DFT results

MgSnSi2O6(001) (C2/c), 5.1 Å thick by rev-vdW-DF2 (remark: doubtful: it includes the strain energy of another functional's geometry) → surface energy per unit area 0.75 J/m^2
CsAgPbF6 (P312), Ga-on-Pb substitution, dopant: Ga, 25% by LDA → total spin moment m_s of the cell 1 μ_B, maximum spin magnetic moment on a single atom 0.259 μ_B
chalcopyrite magnesium silicon phosphide, Sc-on-Mg substitution, on 1 of 16 sublattice sites by r²SCAN+D3(BJ) (remark: doubtful: the moment doesn't fit the electron count, so bands are partly filled on this k-mesh) → total spin moment m_s of the cell 0.750 μ_B, maximum spin magnetic moment on a single atom 0.333 μ_B
BaCoSO (P21/m), La substituting for Ba, 1 in 8 by HSE06 → calculated widest band gap in the vicinity of the Fermi level 1.919 eV, calculated gap between the highest occupied and lowest unoccupied levels 1.919 eV, total spin moment m_s of the cell 1 μ_B, maximum spin magnetic moment on a single atom 2.475 μ_B [lab value: undoped BaCoSO (Cmcm): band gap 1.3 eV (single crystal, 295 K, optical conductivity from reflectance)]
V4Pd (Fmmm), (010) surface, 8.5 Å film by r²SCAN+D3(BJ)-ATM → near-Fermi-level density of states (DOS, window half-width ≈ 0.2 eV) 1.103 states/eV per atom
Mn3FeNi2 (P4/mmm) by PBEsol+DMFT → largest screened d-shell local moment in the paramagnetic phase 3.496 μ_B, largest instantaneous d-shell magnetic moment 3.660 μ_B
ScCoNiGe2 (I-4m2), (100) surface, 7.6 Å film by LDA → net spin moment 0.00 μB per atom
half-Heusler TaIrGe, Pt-on-Ir substitution, on 1 of 8 sublattice sites by PBEsol (remark: doubtful) → substitution energy E_sub 0.96 eV